Calculated properties

At the DFT (r2SCAN) level, ordered In0.75Al0.25As in No. 121 shows an E_f of -0.4 eV/atom. According to DFT (r2SCAN), MnPt2Cu5 in No. 55 has an average volume per atom of 13 A^3/atom. According to DFT (r2SCAN), La2Zr2N3 in No. 12 has a shear modulus of 75 GPa and a tensile modulus of 188 GPa. According to r2SCAN+rVV10, Zn2TaN3 in No. 36 has a mass density of 7.83 g/cm³, a signed distance to the hull of all other phases (positive above) of -99 meV per atom and an E_coh of 5.04 eV/atom. At the DFT (r2SCAN) level, Sr2ScIrO6 in No. 12 shows a largest atom-resolved magnetic moment of 0.84 μB, a Js of 0.18 T, an unsigned degree of spin polarisation at EF of 100 % and an energy by which FM order is favored over the best competing order of 27 meV per magnetic atom. At the a hydrogen-like model (on r2SCAN+rVV10's band mass) level, interstitial Li in BiIn2Se4I in Pnma (remark: a hydrogen-like estimate) shows a donor level below the CBM (DD-RSH-CAM) of 0.01 eV and a deepest defect level from the nearest band edge (DD-RSH-CAM) of 0.01 eV. As measured, Ba0.25Sr0.75TiO3 (alloy, Pm-3m) has a band gap of 3.4 eV (film, UV-vis spectrophotometry). At the evGW0 level, BaSr3Ti4O12 in No. 123 shows a computed E_gap of 3.9 eV. At the DFT (r2SCAN) level, ErTiSi in No. 129 shows a shear modulus of 62 GPa and a tensile modulus of 154 GPa. According to r2SCAN+U, Na12Co4SiO4(CO3)4(PO4)3 in P1 has a bulk modulus K of 69 GPa. At the DFT (r2SCAN) level, BaGa2Se4 in Cccm shows an average volume per atom of 29 A^3/atom. According to r2SCAN+rVV10, Pd5Se4 in No. 14 has an E_f of -0.3 eV/atom. At the hybrid DFT (HSE06) level, PmTiNbO6 in P312 shows an average volume per atom of 13 A^3/atom. According to r2SCAN+rVV10, scheelite-type lead(II) tungstate in No. 88 has a shear modulus of 28 GPa and a tensile modulus of 75 GPa. According to DFT (r2SCAN), Pb8In15GaO40 in No. 8 has an E_f of -1.5 eV/atom. According to DFT (r2SCAN), a Ho5Tl3(102) slab in No. 140 has a specific surface energy of 1.1 J/m². At the hybrid DFT (HSE06) level, monoclinic FeAsO4 in P21/c shows a magnetic moment of 0.0 μ_B/atom. According to r2SCAN+rVV10, Ba3Sn2 in No. 127 has an E_f of -0.7 eV/atom. At the r2SCAN+rVV10 level, a (001)-oriented surface of pavonite (AgBi3S5) (remark: may be polar) shows a specific surface energy of 0.5 J/m². As measured, Cu2CoB2O6 (P21/c) has a volume of 9.90 Å³/atom (diffraction). At the r2SCAN+U level, Cu2CoB2O6 in P21/c shows an average volume per atom of 10 A^3/atom. At the DFT (r2SCAN) level, a Mn6AlSi(100) slab in No. 12 shows a specific surface energy of 1.7 J/m². At the DFT (r2SCAN) level, La4Mg3Ir2 in No. 10 shows an E_f of -0.5 eV/atom. At the RPBE level, the (210) surface of CaZn11 in I41/amd (remark: on (210), C next to Zn, O to Ca and Zn) shows a dissociation barrier of adsorbed CO2 (RPBE) of 0.81 eV, a RPBE energy barrier for dissociative chemisorption of CO2(g) of 0.654 eV, a final-state energy EFS for CO2 dissociation (adjacent fragments, RPBE) of 0.22 eV and a RPBE transition-state energy for CO2 dissociation of 0.65 eV. According to r2SCAN+rVV10, BaGe7P12 in No. 148 has a bulk modulus K of 32 GPa. At the DFT (r2SCAN) level, CuIn3P2Te2 in P-4m2 shows a mass density of 5.39 g/cm³, a signed distance to the hull of all other phases (positive above) of 12 meV per atom and an E_coh of 3.16 eV/atom.